| formula | space group | case | method | remark | bulk modulus [GPa] | measured |
|---|---|---|---|---|---|---|
| orthorhombic Al3Ga5Sb8 | #38 | - | PET-OMAD-S (machine-learned potential) | - | 48 | - |
| trigonal VMnNaF6 | #149 | - | MACE-MPA-0 (machine-learned potential) | - | 39 | - |
| tetragonal Al3Pt2Nb | #123 | - | r2SCAN | - | 184 | - |
| trigonal Zn4Hg3CdTe8 | #156 | - | Stillinger-Weber (force field) | - | 48 | - |
| rhombohedral KNbO3 | R3m | - | r2SCAN | - | 125 | KNbO3 (Amm2): bulk modulus 142 GPa (high-pressure X-ray diffraction) |
| trigonal Sn3SeTe2 | #164 | - | r2SCAN | - | 47 | - |
| monoclinic BiAg4 | #12 | on the lattice of Ag4Sn | PBEsol | - | 134 | - |
| LiBa2AgP2 | P-6m2 | - | SOGGA11 | - | 38 | - |
| tetragonal SnGeS2 | #123 | - | LDA | - | 69 | - |
| tetragonal CdZn7Ba2 | #115 | - | PET-OMat-S (machine-learned potential) | doubtful: it relaxed to a cell whose proportions differ from the given one's by over 8% | 38 | - |
| rhombohedral MgTe | #160 | - | HSE06 | - | 37 | - |
| tetragonal InCu6V | #123 | on the lattice of VPd6In | r2SCAN | - | 57 | - |
| tetragonal AlBa4 | #87 | - | PBEsol | - | 12 | - |
| tetragonal CrW2NbN2 | #99 | - | MACE-MPA-0 (machine-learned potential) | - | 319 | - |
| Sr3Ag4Si2 | C2/m | - | PET-MAD-S 1.6 (machine-learned potential) | - | 49 | - |
| orthorhombic Cd2Ni3Cu3 | #47 | on the lattice of Pt3Ni3Cd2 | PBEsol | - | 86 | - |
| cubic Laves phase Cr2Ta | - | - | HSE06 | - | 276 | - |
| rhombohedral AlInO3 | #161 | - | r2SCAN | - | 190 | - |
| tetragonal GaNaGeSe4 | #82 | - | PBEsol | - | 21 | - |
| rhombohedral Al3NiSc2 | #166 | - | MACE-MPA-0 (machine-learned potential) | - | 108 | - |
| cubic BiCrO3 | #221 | - | SevenNet-0 (machine-learned potential) | not the ground state | 190 | - |
| rhombohedral Sb4Se3 | #166 | - | r2SCAN+D3(BJ) | - | 36 | - |
| tetragonal Lu2YAs3 | #139 | - | SevenNet-l3i5 (machine-learned potential) | - | 80 | - |
| tetragonal Mg4Na2KCsAs4 | #107 | - | PET-OMAD-S (machine-learned potential) | - | 22 | - |